Simulation summary

* cubic Y3ScCu4 (#229), +1% (111) biaxial strain: SevenNet-0 (machine-learned potential) volume 20.3 Å³/atom
* trigonal AlBNP (#156): DFT (PBEsol) volume 11.4 Å³/atom
* rhombohedral Ru4PbSi3 (#146): MACE-MPA-0 (machine-learned potential) volume 15.0 Å³/atom
* CdCl2-type CdBr2: PBE+D3(BJ) volume 29.0 Å³/atom
* monoclinic Ge2SSe (#9): rev-vdW-DF2 volume 22.4 Å³/atom
* Ge3C (P-4m2): MS2 volume 16.9 Å³/atom
* BN (P-6m2), -0.5% uniaxial strain along [11-20]: rev-vdW-DF2 volume 8.8 Å³/atom [experimental value: unstrained BN (F-43m): volume 5.91 Å³/atom (diffraction)]
* B2NP (P3m1): PET-MAD-S 1.6 (machine-learned potential) volume 8.8 Å³/atom